| Crystal | Space group | Case | Theory | Remark | Calculated E<sub>g</sub> [eV] | experiment |
|---|---|---|---|---|---|---|
| Nb<sub>6</sub>Co<sub>7</sub> | R-3m, rhombohedral | on the lattice of Nb6Pd7 | hybrid DFT (HSE06) | - | 0.00 | - |
| Ba2BiTaO6 | C2/m | -3% biaxial strain in the (010) plane | hybrid DFT (HSE06) | - | 3.39 | Ba2BiTaO6 (R-3): band gap = 3.2 eV (film, 40 nm, optical absorption) |
| C<sub>28</sub>H<sub>12</sub>F<sub>4</sub>N<sub>4</sub>O<sub>2</sub>S<sub>2</sub> | P-1, triclinic | - | DFT (LDA) | - | 0.23 | - |
| germanium dioxide (GeO<sub>2</sub>) | I4<sub>1</sub>/amd, tetragonal | - | r2SCAN+SOC | - | 3.05 | GeO2 (rutile, P42/mnm): band gap = 4.6 eV (single crystal, spectroscopic ellipsometry) |
| strontium hexafluorozirconate (SrZrF<sub>6</sub>) | Fm-3m, cubic | - | ωB97X | - | 14.15 | - |
| carbon tetrafluoride (CF<sub>4</sub>) | C2/c, monoclinic | at 8 GPa | vdW-DF3-opt1 | - | 10.07 | - |
| TiCuGa<sub>2</sub> | Cmcm, orthorhombic | on the lattice of ScCuGa2 | DFT (LDA) | - | 0.00 | - |
| Sn2CuO3 | Pmmn | - | rev-vdW-DF2 | - | 0.00 | - |
| chalcopyrite CuGaS2 | I-42d | -2% uniaxial strain along [110] | hybrid DFT (HSE06) | - | 2.25 | unstrained CuGaS2 (I-42d): band gap = 2.5 eV (10 K, free-exciton photoluminescence) |
| Cu<sub>8</sub>In<sub>3</sub>Sn | R3m, rhombohedral | - | hybrid DFT (HSE06) | - | 0.00 | - |
| Mg7Zn | P-6m2 | +0.5% uniaxial strain along [1-100] | hybrid DFT (HSE06) | - | 0.00 | - |
| SnSi<sub>4</sub>O<sub>9</sub> | C2, monoclinic | at 6 GPa | DFT (r2SCAN) | - | 3.62 | - |
| NpSeO<sub>5</sub> | - | 2D slab | DFT-PBEsol | doubtful: the gap is so narrow that the bands may be crossed or inverted | 0.02 | - |
| Np<sub>2</sub>Te<sub>5</sub> | P4<sub>2</sub>/nmc, tetragonal | +0.5% uniaxial strain along [110] | hybrid DFT (HSE06) | - | 0.00 | - |
| Ti4Si5Ge3 | Cm | on the lattice of Zr4Si5Ge3 | hybrid DFT (HSE06) | - | 0.00 | - |
| TaCoAl | P-62m, hexagonal | - | DFT (LDA) | - | 0.00 | - |
| RbYIn<sub>2</sub>Br<sub>6</sub> | R3, rhombohedral | on the lattice of RbYIn2Cl6 | r2SCAN+rVV10 | - | 3.05 | - |
| monoclinic silver carbonate | - | -0.75% uniaxial strain along [100] | DD-r2SCANH | - | 2.53 | Ag2CO3 (P21/m): optical gap = 2.36 eV (from a Tauc plot for an indirect gap, at an unstated temperature, by diffuse reflectance, on a powder) |
| Pt<sub>7</sub>Sb | Fm-3m, cubic | - | DFT-PBEsol | - | 0.00 | - |
| calcium bromide (CaBr<sub>2</sub>) | R-3m, rhombohedral | on the lattice of SrBr2 | MS1 | - | 4.98 | - |
| cubic LaCuO<sub>3</sub> | - | at 8 GPa | vdW-DF3-opt2 | - | 0.00 | - |
| Sc<sub>2</sub>MnTeO<sub>8</sub> | Cmmm, orthorhombic | spins alternating (001) planes | hybrid DFT (HSE06) | - | 2.54 | - |
| Ti<sub>3</sub>Nb<sub>3</sub>CN<sub>5</sub> | P3m1, trigonal | - | TASK | - | 0.00 | - |
| Fe<sub>2</sub>CoGe | P4/mmm, tetragonal | - | HSE03 | - | 0.00 | - |
| strontium pyrotantalate (Sr<sub>2</sub>Ta<sub>2</sub>O<sub>7</sub>) | C2/m, monoclinic | on the lattice of Sr2Bi2O7 | evGW0@r2SCAN | - | 6.12 | unstrained Sr2Ta2O7 (Cmcm): band gap = 4.6 eV |
| TcCuF<sub>6</sub> | R-3, rhombohedral | +1.5% biaxial strain in the (0001) plane, other dimensions held | OFR2 | - | 0.00 | - |
| Zn6STe5 | P3m1 | +1.5% biaxial strain in the (10-10) plane | hybrid DFT (HSE06) | - | 1.31 | - |
| Hf<sub>4</sub>GaSe<sub>8</sub> | F-43m, cubic | - | AM05 | - | 0.00 | - |
| C<sub>4</sub>H<sub>4</sub>Cl<sub>2</sub> | P-1, triclinic | at 1.5 GPa | TASK | - | 3.02 | - |
| Mg2HgO3 | P2/m | - | hybrid DFT (HSE06) | - | 0.93 | - |
| CsRb<sub>2</sub>MnO<sub>4</sub> | I-42m, tetragonal | at 1.5 GPa | DFT (r2SCAN) | - | 2.02 | - |
| Nb2WVS8 | Pmm2 | - | PBEsol+DMFT | - | 0.00 | - |